DFT results

Calculations on Cu3Au-type Pt3Cd with MACE-MPA-0 (machine-learned potential) yield a volume per atom of 16.5 Å³ per atom.
With SCAN+rVV10, we obtain for cubic Zr3VO (zirconium vanadium oxide) (No. 221) a volume per atom of 17.2 Å³ per atom.
Calculations on tetragonal double perovskite Sr2GaSbO6 with r2SCAN yield a volume per atom of 12.2 Å³ per atom.
Calculations on MgHg3SeTe3 (R3m) (+0.8% biaxial strain in the (0001) plane) with r2SCAN yield a volume per atom of 33.9 Å³ per atom.
Calculations on wurtzite-kesterite silver zinc tin sulfide with r²SCAN+SOC yield a volume per atom of 23.0 Å³ per atom.
Calculations on cubic intermetallic W3Mn (No. 225) with OFR2 yield a volume per atom of 14.7 Å³ per atom.
With PBEsol, we obtain for tetragonal Ti2Si (titanium silicide) (No. 129) a volume per atom of 15.3 Å³ per atom.
Calculations on orthorhombic intermetallic Ir2CdGa (No. 65) with r2SCAN yield a volume per atom of 15.2 Å³ per atom.
Calculations on Ti4InGa (C2/m) with AM05 yield a volume per atom of 16.9 Å³ per atom.
Calculations on tetragonal intermetallic CaGa6 (No. 123) with optPBE-vdW yield a volume per atom of 21.0 Å³ per atom.
With PBEsol+D3(BJ), we obtain for orthorhombic intermetallic Ba2Al3Sn (No. 25) a volume per atom of 29.7 Å³ per atom.
Calculations on rhombohedral As1 S2 Tl1 (No. 160) with LC-ωPBE+SOC yield a volume per atom of 23.2 Å³ per atom. Experiment gives As1 S2 Tl1 (P21/c) a volume of 25.61 Å³/atom (diffraction).
With PBEsol, we obtain for tetragonal Lu2CrAuC (lutetium chromium gold carbide) (No. 123) (4 GPa) a volume per atom of 16.7 Å³ per atom.
With r²SCAN+rVV10, we obtain for tetragonal intermetallic IrNiCu4 (No. 123) a volume per atom of 11.7 Å³ per atom.
With HSE06, we obtain for tetragonal intermetallic La3AuIn2 (No. 123) a volume per atom of 29.6 Å³ per atom.
Calculations on trigonal ScInWO6 (scandium indium tungsten oxide) (No. 163) with MACE-MPA-0+D3(BJ) (machine-learned potential) yield a volume per atom of 12.2 Å³ per atom.